Computed values

RhReP2 (C2/m) | r²SCAN+rVV10 | magnetic moment per atom: 0.0 μB per atom
Cs2KOsO6 (Fmm2) | DFT-HSE06 | calculated bandgap: 2.7 eV
Nb3K2SbO11 (C2/c) | DFT-r2SCAN | atomic volume: 12 Å³/atom
ZrMg2O4 (P4_122) | DFT-r2SCAN | mass density: 4.10 g/cc | decomposition energy ΔEd (compound minus competing phases): 63 meV/atom | atomization energy per atom: 6.16 eV per atom
GaCoFe5Ge (Pmm2) | DFT-r2SCAN | formation energy from the elements: -0.1 eV per atom
WMn3O6 (R-3) | r²SCAN+U | atomic volume: 12 Å³/atom; vs observed: volume = 11.96 Å³/atom (diffraction)
YVO4 (P4/nbm), (211) surface | DFT-r2SCAN | surface energy σ: 0.8 J/m^2
LiO2 (0 0 1) (Pbca) | DFT-r2SCAN | WF: 4.9 eV
Ag2Cr5V3 (P4/nmm) | DFT-r2SCAN (remark: the magnetic order is undecided) | site magnetic moment (max.): 3.09 μB | magnetization: 0.10 T | absolute DOS spin polarization at EF: 2 %
V2FeCu2KO9 (Cmcm) | r²SCAN+U | mass density: 3.44 g/cc | decomposition energy ΔEd (compound minus competing phases): 29 meV/atom
CoNi2Ge2 (Cmcm) | DFT-r2SCAN | atomic volume: 12 Å³/atom
beta-MoB (Cmcm) | r²SCAN+DMFT at 600 K with a fixed double counting | magnetic-ion character at the poorer band edge in DMFT, set to 0 if gapless or if a wide band determines the gap: 0.00 %
FeHf2ZrN5 (Cm) | DFT-r2SCAN | mass density: 8.95 g/cc | decomposition energy ΔEd (compound minus competing phases): 28 meV/atom | atomization energy per atom: 6.67 eV per atom | electronic DOS g(EF): 0.05 per eV per atom
zincblende LiBr (1 1 0) | DFT-r2SCAN | surface energy σ: 0.2 J/m^2
BiAgCa (2 1 0) (Pnma) | r²SCAN+rVV10 | surface energy σ: 0.7 J/m^2
Sc2FeCuO5 (P-6m2), transition: Néel | HSE06 fit to orders | θCW (HSE06, fit to magnetic configurations): -1285 K
MoAgCsS4 (P4/n) | r²SCAN+rVV10 | mass density: 4.02 g/cc | decomposition energy ΔEd (compound minus competing phases): 51 meV/atom | atomization energy per atom: 3.97 eV per atom
Ba3YInSb4 (P-43n) | DFT-r2SCAN | formation energy from the elements: -1.1 eV per atom
Fe6CoPt (P4/mmm), double counting: fixed, bands: pbesol, kelvin: 600 | PBEsol+DMFT at 600 K with a fixed double counting, paramagnetic | PM-state E_gap (DMFT): 0.0 eV | largest screened local moment along one axis from paramagnetic DMFT: 2.32 μB | maximum instantaneous local moment along a single axis (DMFT): 2.63 μB
Sb2Si2Te15 (P-31m), no spin | r²SCAN+rVV10 | atomic volume: 33 Å³/atom
VRhO4 (Cmcm) | DFT-r2SCAN | formation energy from the elements: -1.9 eV per atom
CaAuAs (I41md) | the learned potential PET-MAD, at its own relaxed structure and not DFT's | mean atomic volume of the MLFF-optimized structure: 23.12 Å³/atom | E_f (MLIP energies, MLIP-relaxed geometries): -0.921 eV per atom | energy relative to competing phases from a machine-learning potential at its own optimized geometries: 59 meV/atom
AlIrH6 (P312) | DFT-r2SCAN | formation energy from the elements: -0.2 eV per atom
Mg3Au2Al5 (P-1) | DFT-r2SCAN | formation energy from the elements: -0.3 eV per atom
YNiHfN3 (Cmcm) | DFT-r2SCAN | formation energy from the elements: -1.4 eV per atom
Rh2Si2Se (P2_1) | r²SCAN+rVV10 | formation energy from the elements: -0.7 eV per atom
RbNdTa2O6 (P1) | DFT-r2SCAN (remark: 4f moments left out; the magnetic order is undecided) | magnetic moment per atom: 0.0 μB per atom
Al20Cu3Sb21 (P1) | DFT-r2SCAN | decomposition energy ΔEd (compound minus competing phases): 51 meV/atom
Mo2YLaN6 (P1) | DFT-r2SCAN | formation energy from the elements: -1.1 eV per atom
AlBiO3 (Pca2_1) | DFT-r2SCAN | mass density: 6.04 g/cc | decomposition energy ΔEd (compound minus competing phases): 73 meV/atom | atomization energy per atom: 5.11 eV per atom; vs observed: AlBiO3 (perovskite, R3c): density = 8.201 g/cm³ (from unit-cell volume)
Pt2HfMgSb2 (R3m) | r²SCAN+rVV10 | magnetic moment per atom: 0.0 μB per atom
ScCu3O3 (Pnna) | r²SCAN+rVV10 | mass density: 5.68 g/cc | decomposition energy ΔEd (compound minus competing phases): 69 meV/atom | atomization energy per atom: 5.27 eV per atom